Simulation summary

According to DFT (r2SCAN), tetragonal CdMg2As2 (I41/acd) has a volume per atom of 24.3 Å^3/atom.

According to r2SCAN+U, tetragonal WCu2O4 (I41/a) has a volume per atom of 19.2 Å^3/atom. Experiment gives WCu2O4 (P1) a volume of 12.58 Å³/atom (diffraction).

At the r2SCAN+rVV10 level, monoclinic antimony oxychloride (SbOCl) (P21/c) shows a volume per atom of 21.8 Å^3/atom. In the lab, it shows a volume of 22.66 Å³/atom (diffraction).

At the HSE06+D3 level, rhombohedral Ge2TeI2 (R-3m) shows a volume per atom of 30.4 Å^3/atom.

At the hybrid DFT (HSE06) level, orthorhombic TiLa2O5 shows a volume per atom of 15.4 Å^3/atom. When it is measured, the volume is 15.47 Å³/atom (diffraction).

At the DFT (r2SCAN) level, tetragonal Nb12HfO29 (I-4m2) shows a volume per atom of 13.4 Å^3/atom.

At the DFT (r2SCAN) level, trigonal ordered Mg2.5Zn0.5Sb2 (P3m1) shows a volume per atom of 25.4 Å^3/atom.

According to DFT (r2SCAN), tetragonal KGe2AsTe (P42) has a volume per atom of 29.3 Å^3/atom.

At the HSE06+D3 level, orthorhombic nitrosonium tetrafluoroborate ((NO)(BF4)) (P212121) shows a volume per atom of 12.2 Å^3/atom.

At the optB86b-vdW level, monoclinic niobium dioxide (NbO2) (P21/c) shows a volume per atom of 11.8 Å^3/atom. In the lab, NbO2 (I41/a) shows a volume of 11.68 Å³/atom (diffraction).

At the r2SCAN+rVV10 level, rhombohedral OsKO3 (R-3) shows a volume per atom of 14.6 Å^3/atom.

At the rev-vdW-DF2 level, rhombohedral CaBaSbI (R3m) shows a volume per atom of 39.2 Å^3/atom.

According to DFT (r2SCAN), trigonal Al8Li63N8 (P3m1) has a volume per atom of 18.6 Å^3/atom.

At the DFT (r2SCAN) level, hexagonal Al5Zn (P63/mmc) shows a volume per atom of 15.7 Å^3/atom.

According to DFT (r2SCAN), trigonal RhCuTe2 (P-3m1) has a volume per atom of 20.6 Å^3/atom.

At the DFT (r2SCAN) level, tetragonal Zr3O4 (I-4m2) shows a volume per atom of 12.2 Å^3/atom.